## Sn₃Zn₂CdS₃Se₃ in No. 8
MACE-MPA-0 (machine-learned potential) results
average volume per atom: 28.0 Å^3/atom

## TiNbMo14 in Cmmm, +3% uniaxial strain along [001]
PBEsol results
average volume per atom: 15.6 Å^3/atom

## SiO₂ (silica) in No. 14
PBEsol results
average volume per atom: 16.4 Å^3/atom
observed: SiO2 (P3221): volume 12.56 Å³/atom (diffraction)

## MgSnP2O8 in C2/m, +1% biaxial strain in the (010) plane
PBEsol results
average volume per atom: 11.6 Å^3/atom

## Sr₄CuAuBi₂ in No. 123
HSE06 results
average volume per atom: 31.8 Å^3/atom

## V4Mo3 in I4/mmm
PET-OMAD-S (machine-learned potential) results
average volume per atom: 13.9 Å^3/atom

## C₈H₆I₂N₂ in No. 29
PET-MAD-S 1.6+D3(BJ) (machine-learned potential) results
average volume per atom: 13.3 Å^3/atom

## PbB₂Te₄ in No. 97
WC results
average volume per atom: 26.7 Å^3/atom

## LiOsBr₆ in No. 166, at 1 GPa
r2SCAN results
average volume per atom: 33.2 Å^3/atom

## V₆SnSb in No. 200
HISS results
average volume per atom: 14.5 Å^3/atom

## SrMg₂Au₂Al₂ in No. 166
rev-vdW-DF2 results
average volume per atom: 22.6 Å^3/atom

## TiZr₈ in No. 191
r2SCAN results
average volume per atom: 22.4 Å^3/atom

## Tl2Cu2ZrSe4 in C2/m, -0.5% biaxial strain in the (001) plane
PET-MAD-S 1.6 (machine-learned potential) results
average volume per atom: 23.5 Å^3/atom

## IrPt₈ in No. 139
SevenNet-0 (machine-learned potential) results
average volume per atom: 15.6 Å^3/atom

## Zr2Mo2C3 in R-3m
PET-OMat-S (machine-learned potential) results
average volume per atom: 13.1 Å^3/atom

## MnSn₂TaO₈ in No. 35
r2SCAN results
average volume per atom: 11.7 Å^3/atom